Computed values

Calculations on Hf1 O6 Sr2 Ti1 in P4/mmm (P4/mmm configuration, 33% heteroatomic pairs) with PET-MAD-S 1.6 (machine-learned potential) yield a V/N of 13.0 Å³ per atom.

With DFT-PBE, we obtain for Pt11Ni2In9 in C2/m a V/N of 17.7 Å³ per atom.

With DFT-PBE, we obtain for Ag1 Al8 Cu2 Pt1 in C222 a V/N of 16.1 Å³ per atom.

Calculations on Ca1 Cu5 in P6/mmm with DFT (r2SCAN) yield a V/N of 14.7 Å³ per atom.

Calculations on ordered Hg0.5Zn0.5S in R3m ((11-20) in-plane biaxial strain of -0.8%) with DFT-PBE yield a V/N of 23.3 Å³ per atom.

In the lab, TmCd (Pm-3m) shows a volume of 24.21 Å³/atom (diffraction). Calculations on B2 TmCd with DFT (r2SCAN) yield a V/N of 25.9 Å³ per atom.

With DFT-PBEsol, we obtain for Ge2 Hf2 Ni1 Pt1 in P-4m2 ((001) in-plane biaxial strain of -1%) a V/N of 17.5 Å³ per atom.

With DFT-PBE, we obtain for F4 K1 Na1 Ni1 in Fmm2 (under 5 GPa pressure) a V/N of 13.4 Å³ per atom.

Calculations on LaLuN2 in P4/mmm with DFT-PBE yield a V/N of 16.2 Å³ per atom.

With DFT (LDA), we obtain for Li3 P1 S2 Se2 in Fmm2 (remark: doubtful: it relaxed to a cell whose proportions differ from the given one's by over 8%) a V/N of 17.9 Å³ per atom.

With PET-OMat-S (machine-learned potential), we obtain for Hf1 N3 Zr2 in P-3m1 (+1% uniaxial deformation along [11-20]) a V/N of 12.1 Å³ per atom.

With DFT-PBE, we obtain for H1 Li2 N1 in R3m a V/N of 8.4 Å³ per atom.

Calculations on Ni2GeSi in P21/m (-1.6% biaxial strain in the (100) plane) with RPBE yield a V/N of 13.1 Å³ per atom.

With SevenNet-0+D3(BJ) (machine-learned potential), we obtain for Al1 In1 O3 in C2/m a V/N of 11.1 Å³ per atom.

With DFT-PBEsol, we obtain for MnFeNi6 in P4/mmm (+1% biaxial strain in the (100) plane) a V/N of 10.8 Å³ per atom.

Calculations on Ge1 O8 Si2 W1 in C2/m with PET-OMat-S (machine-learned potential) yield a V/N of 9.5 Å³ per atom.